Crystal  Symmetry  System  lab value  Theory  Remark  Result
V4AlSn  P3m1  -  -  r2SCAN meta-GGA  -  formation energy -0.1 eV/atom
Cu2ZnSnSe2S2  C2  -  -  r2SCAN meta-GGA  -  density 5.17 g/cm³; energy above competing phases 18 meV/atom; cohesive energy 3.44 eV/atom
ordered AgIn0.5Al0.5Te2  I-4  -  -  HSE06 hybrid DFT  -  calculated band gap 1.5 eV
LiPtGe  P63/mmc  -  -  r²SCAN+rVV10  -  density 10.42 g/cm³; energy above competing phases 18 meV/atom; cohesive energy 4.54 eV/atom; states at Fermi level 0.30 per eV per atom
LaMoO4  P21/c  temperature: 300  -  r2SCAN meta-GGA  -  lattice thermal conductivity in its best direction at 300 K by the Boltzmann equation in r2SCAN 4.40 W/(m K); mean lattice thermal conductivity with one isotope of each element at 300 K by the Boltzmann equation in r2SCAN 3.46 W/(m K); share of the heat-carrying phonons' scattering that is by four-phonon collisions at 300 K by the Boltzmann equation in r2SCAN 5.6 %; free path beyond which half of the heat is carried at 300 K by the Boltzmann equation in r2SCAN 58.8 nm; lattice thermal conductivity along a at 300 K by the Boltzmann equation in r2SCAN 3.90 W/(m K); lattice thermal conductivity along b at 300 K by the Boltzmann equation in r2SCAN 2.70 W/(m K)
Fe13Co3 (221) surface  Pm-3m  -  -  r2SCAN meta-GGA  -  surface energy 2.8 J/m2
InGa3O6  R3  -  In0.5Ga1.5O3 (alloy, monoclinic beta-Ga2O3 type (dominant), C2/m): band gap 4.55 eV (film)  HSE06 hybrid DFT  -  calculated least direct gap 4.08 eV
Ruddlesden-Popper Sr3Hf2O7 (100) surface  Cmc21  -  -  r2SCAN meta-GGA  -  surface energy 0.8 J/m2
HfSnTe4  Cmc21  -  -  HSE06+D3  -  calculated band gap 0.4 eV
LiCa3RuO6  R-3c  -  -  r2SCAN meta-GGA  -  density 4.11 g/cm³; energy above competing phases -31 meV/atom; cohesive energy 5.35 eV/atom
TaMo2B2  P4/mbm  -  -  the bands' velocities (r²SCAN, with PBEsol's spin-orbit correction)  -  plasma energy in r2SCAN 4.60 eV
BeGeN2  Pna21  -  -  HSE06 hybrid DFT  -  lattice thermal conductivity in its best direction at 300 K by the Boltzmann equation in HSE06 72.25 W/(m K)
Cd2ZnS3  Imm2  -  -  r2SCAN meta-GGA  -  lattice thermal conductivity along a at 300 K by the Boltzmann equation in r2SCAN 11.01 W/(m K); lattice thermal conductivity along b at 300 K by the Boltzmann equation in r2SCAN 9.23 W/(m K); lattice thermal conductivity along c at 300 K by the Boltzmann equation in r2SCAN 10.10 W/(m K); free path beyond which half of the heat is carried at 300 K by the Boltzmann equation in r2SCAN 154.5 nm; mean lattice thermal conductivity with one isotope of each element at 300 K by the Boltzmann equation in r2SCAN 10.56 W/(m K); share of the heat-carrying phonons' scattering that is by four-phonon collisions at 300 K by the Boltzmann equation in r2SCAN 24.1 %
La2Sc2O  P-3m1  -  -  r2SCAN meta-GGA  -  formation energy -1.1 eV/atom
T′-Sm2CuO4  I4/mmm  -  -  r2SCAN meta-GGA  4f moments left out  net magnetic moment 0.0 μB/atom
orthorhombic Ba2SiO4  -  -  -  HSE06 hybrid DFT  -  calculated band gap 6.4 eV
La5Pb3C  P63/mcm  -  -  r²SCAN, intrinsic part, bands filled at 300 K  without its moments  spin Hall conductivity in r2SCAN with the spin along its own flow 93 ħ/e S/cm; spin Hall conductivity in r2SCAN 221 ħ/e S/cm
MgAg6Sn  P4/mmm  -  -  r2SCAN meta-GGA  -  density 9.06 g/cm³; energy above competing phases 27 meV/atom; cohesive energy 2.81 eV/atom; states at Fermi level 0.30 per eV per atom
Hg5Te4Se  R3m  -  -  r²SCAN+rVV10  -  bulk modulus 45 GPa
GdGaO3  Pnma  -  -  r2SCAN meta-GGA  -  volume 11 Å³/atom
CdMn4Se8 (210) surface  F-43m  -  -  r2SCAN meta-GGA  -  work function 5.5 eV
Hg6Si2O7  C2/m  -  -  r2SCAN meta-GGA  -  bulk modulus 68 GPa
CdP4  P41212  -  -  r²SCAN+rVV10  -  net magnetic moment 0.0 μB/atom
Cr2O(PO4)  Pnma  -  -  Slack's formula on r²SCAN+U's elastic constants  -  lattice thermal conductivity at 300 K by Slack's formula 5.9 W/(m K)